First-principles data

| formula | symmetry | system | functional | remark | result | expt. |
|---|---|---|---|---|---|---|
| GeSi7 | Pmm2 | +4.5% [100]/[010] shear strain | PBEsol | without LO-TO splitting | top optical phonon 503 cm⁻¹ | - |
| ZrI4 | P-43m | (001) plane strained biaxially by +2% | PBE0@PBE | - | calculated band gap 4.38 eV | - |
| β-PbO2 | P42/mnm | - | r2SCAN | without LO-TO splitting | top optical phonon 637 cm⁻¹ | highest zone-centre phonon = 653 cm⁻¹ (Raman) |
| CaLiBi | P4/nmm | - | r2SCAN | doubtful | mean electron mass 0.93 electron masses | - |
| PtTe2 | P-3m1 | - | rev-vdW-DF2 | - | density 9.926 g/cm³; mean distance to the nearest neighbour 2.721 Å; lattice constant a 4.071 Å; lattice constant c 5.249 Å; mean distance from the Pt site to its 6 nearest neighbours 2.721 Å | density = 10.16 g/cm³ (moncheite), a = 4.01, c = 5.201 Å (CdI2 type) |
| AgLiSO4 | P63 | - | PBE | - | mean electron mass 0.62 electron masses | - |
| cubic perovskite SrHfO3 | - | at 4 GPa | PET-MAD-S 1.6 (machine-learned potential) | - | lowest optical phonon at the zone centre (negative if imaginary) 28.72 cm⁻¹ | - |
| Cu3AsP2Cl2 | Fmm2 | at 3 GPa | PET-OMAD-S (machine-learned potential) | - | volume 18.0 Å³ per atom | - |
| FeSi-type OsSi | P213 | +2% biaxial strain in (111), no Poisson relaxation | PBE | - | calculated smallest direct gap 0.505 eV | unstrained OsSi (cubic, P213): band gap = 0.34 eV |
| AlGaAs2 | P3m1 | - | GW (G0W0@PBE) | - | calculated band gap 1.52 eV | - |
| Mo3VS2Te6 | Pmm2 | - | rev-vdW-DF2 | - | volume 23.7 Å³ per atom | - |
| Co3PdGe4 | Pm | - | r2SCAN | - | volume 13.7 Å³ per atom | - |